We ran DFT (PBEsol) on the (100) surface of KLaTi2O6 (I-42m) (5.5 Å film) and found that its IP is 5.13 eV.

When Sc2TiSiO7 (Cm) is calculated with SevenNet-0 (machine-learned potential) (remark: without LO-TO splitting), the highest Γ-point phonon frequency is 948 cm^-1.

We ran DFT (PBE) on rutile-type ZrO2 (P42/mnm) and found that its mean atomic volume is 13.1 Å³ per atom. When ZrO2 (P21/c) is measured, the volume is 11.70 Å³/atom (diffraction).

When the (11-20) face of NaBiS2 (sodium bismuth sulfide) (R-3m, #166) (8.0 Å thick layer) is calculated with WC (remark: doubtful: it includes the strain energy of another functional's geometry), the surface energy is 0.44 J m-2.

When ordered NbAs0.5P0.5 (Cm, #8) is calculated with DFT (PBE) (remark: without LO-TO splitting), the highest Γ-point phonon frequency is 377 cm^-1.

We ran DFT (PBEsol) on Y_La (6-fold site) in La3Ag4Sn4 (C2/m, #12) (1 of 9 replaced) and found that its DOS near EF (about ±0.4 eV) is 0.295 states/eV per atom.

When neutral Ge_C (next to 3 C and 1 Ge) in GeC7 (P-43m, #215) (supercell of 64 atoms) is calculated with r2SCAN meta-GGA, the calculated largest Eg near the Fermi energy is 1.894 eV and the calculated energy of the lowest unoccupied state relative to the highest occupied state is 1.894 eV.

When LiAg3Mg2C4O12 (P1) is calculated with SevenNet-l3i5 (machine-learned potential), the G_VRH is 17.11 GPa, the Young's modulus (Voigt–Reuss–Hill average) is 47.04 GPa, the ω_max(Γ) of the simulation cell is 1447 cm^-1, the ν_VRH is 0.374, the longitudinal wave velocity of the polycrystalline aggregate is 4.564 km s⁻¹ and the polycrystalline transverse sound velocity is 2.045 km s⁻¹.

When a (0001)-oriented Mn3Sn surface (P6_3/mmc, #194) (4.2 Å thick layer) is calculated with DFT (PBE), the DOS near EF (about ±0.2 eV) is 1.253 states/eV per atom, the spin polarization around the Fermi energy is 14.39 % and the highest spin magnetic moment among all atomic sites is 3.041 Bohr magnetons.

We ran DFT (PBE) on ordered Ta0.25Nb0.75 (Fm-3m, #225) and found that its ρ_calc is 10.52 g/cc, its average nearest-neighbor distance is 2.867 Å, its a-axis length is 6.620 Å, its mean interatomic distance between niobium and its 8 nearest neighbouring atoms is 2.867 Å and its mean interatomic distance between tantalum and its 8 nearest neighbouring atoms is 2.867 Å.

We ran DFT (PBEsol) on neutral H_i in B20 chromium monosilicide (supercell of 32 atoms) and found that its DOS near EF (about ±0.4 eV) is 0.960 states/eV per atom and its highest spin magnetic moment among all atomic sites is 0.000 Bohr magnetons.

We ran DFT (PBEsol) on the (100) surface of HfPtGe2 (Pmn21) (5.7 Å film) and found that its average nearest-neighbor distance is 2.592 Å, its height difference between the highest and lowest nuclei in the film is 4.443 Å and its smallest interatomic separation is 2.404 Å.

When a (0001)-oriented ordered Hf0.25Ti0.75 surface (P6_3/mmc, #194) (9.3 Å thick layer) is calculated with r2SCAN meta-GGA, the DOS near EF (about ±0.2 eV) is 1.447 states/eV per atom.

We ran DFT (PBEsol) on neutral Ti_In in ordered Ti2In0.5Al0.5C (P-6m2, #187) (-1.5% biaxial strain in the (0001) plane, 32-atom supercell) and found that its DOS near EF (about ±0.4 eV) is 0.554 states/eV per atom.

We ran SCC-DFTB (tight binding) on the (110) face of Ag (silver) (Fm-3m, #225) (7.1 Å thick layer) and found that its surface energy is 1.26 J m-2. As measured, Ag (Fm-3m) has a mean surface energy of 1.14 J/m² (crystal-vapour).

We ran DFT (PBE) on a sheet of C and found that its work function Φ is 4.24 eV.

We ran SevenNet-0 (machine-learned potential) on Tl substituting for Cd in CdSnS3 (R-3) (1 in 6) and found that its substitution energy E_sub is 0.73 eV.

When neutral V_Se in trigonal selenium (referenced to the elemental phases, 27 atoms per supercell, biaxial ε∥ = +3% in (0001)) is calculated with rev-vdW-DF2 (remark: doubtful), the ΔEf is 1.24 eV.

When the (100) surface of HfZrTi2O8 (I-4m2) (3.4 Å film) is calculated with DFT (PBEsol), the IP is 7.07 eV.

We ran optB88-vdW on a sheet of 1T-TaSe2 (P-3m1) (4 layers) and found that its DOS near EF (about ±0.2 eV) is 0.514 states/eV per atom.

When the (101) surface of NiS (P42/mmc) (8.5 Å film) is calculated with DFT-LDA (remark: doubtful: it includes the strain energy of another functional's geometry), the surface energy is 0.88 J m-2.

When Lu2InAl2As (Amm2, #38) is calculated with DFT (PBE), the a-axis length is 5.821 Å, the b-axis lattice constant is 4.212 Å, the c lattice constant is 10.42 Å, the ρ_calc is 7.716 g/cc, the average nearest-neighbor distance is 2.870 Å and the smallest interatomic separation is 2.822 Å.

We ran MEAM (force field) on a (10-10)-oriented hexagonal close-packed lead surface (12.0 Å thick layer) (remark: doubtful) and found that its surface energy is 0.35 J m-2. In the lab, Pb (fcc, Fm-3m) shows a mean surface energy of 0.56 J/m².

We ran DFT (PBE) on the (001) surface of rutile CrO2 (P42/mnm) (7.3 Å film) (remark: doubtful) and found that its highest spin magnetic moment among all atomic sites is 2.712 Bohr magnetons.

When neutral Vac_Si (next to 4 Co) in V3Co2NiSi3 (P3m1, #156) (supercell of 36 atoms) is calculated with DFT (PBE), the DOS near EF (about ±0.4 eV) is 0.615 states/eV per atom, the spin polarization around the Fermi energy is 5.45 %, the net magnetic moment of the simulation cell (spin only) is 2.122 Bohr magnetons and the highest spin magnetic moment among all atomic sites is 0.600 Bohr magnetons.

We ran DFT (PBEsol) on neutral V_C in 2H-silicon carbide (P6_3mc, #186) (supercell of 48 atoms) and found that its mean outward relaxation of the nearest neighbours around the defect is -0.036 Å and its maximum host-atom displacement is 0.065 Å.

When the (010) surface of PbHfS3 (Pnma) (5.7 Å film) is calculated with HSE06@PBE, the calculated minimum direct energy gap is 2.784 eV.

We ran r2SCAN+rVV10 on the (100) surface of Co2NiSi6 (I4/mmm) (7.5 Å film) (remark: doubtful: it includes the strain energy of another functional's geometry) and found that its surface energy is 2.07 J m-2.

We ran DFT (PBE) on the (110) surface of MgHf2N3I (P4/mmm) (11.2 Å film) and found that its work function Φ is 4.79 eV.

When WHf3Se8 (Pmm2) is calculated with r2SCAN meta-GGA, the DOS near EF (about ±0.4 eV) is 0.325 states/eV per atom.

When a (110)-oriented cristobalite-like germanium diselenide surface (I-42d, #122) (8.1 Å thick layer) is calculated with DFT (PBE) (remark: doubtful: it includes the strain energy of another functional's geometry), the surface energy is 0.41 J m-2.

We ran r2SCAN meta-GGA on neutral V_P (site 2 of 3) in B3Al3P5As (Pmm2, #25) (supercell of 24 atoms) and found that its net magnetic moment of the simulation cell (spin only) is 1 Bohr magnetons and its highest spin magnetic moment among all atomic sites is 0.166 Bohr magnetons.